DFT results

PBE gives ZnCd2BeSe4 in Pm, No. 6 (-0.75% biaxial strain in the (100) plane) a directionally averaged hole effective mass (harmonic mean) of 0.282 m₀, a strain energy of 0.915 meV atom⁻¹ and an average in-plane normal stress (+ tensile, − compressive) of -0.711 GPa.
PBE predicts that PbCdS2 in R3m (at 4 GPa) has a volume strain εV of -8.422 %.
SevenNet-0 (machine-learned potential) gives NbCrS2O10 in P4, No. 75 (+3% uniaxial strain along [100]) (remark: doubtful: the cells may differ in a second way, such as a distortion that only some of them made, so their differences needn't come from the stated change) a strain energy of 6.092 meV atom⁻¹ and a tension-positive uniaxial stress of 4.356 GPa.
PBEsol gives NaBr in F-43m, No. 216 (remark: without LO-TO splitting) a top zone-centre optical mode of 160 cm-1. In experiments on NaBr (Fm-3m), the highest zone-centre phonon is 135 cm⁻¹ (film, far-infrared transmission).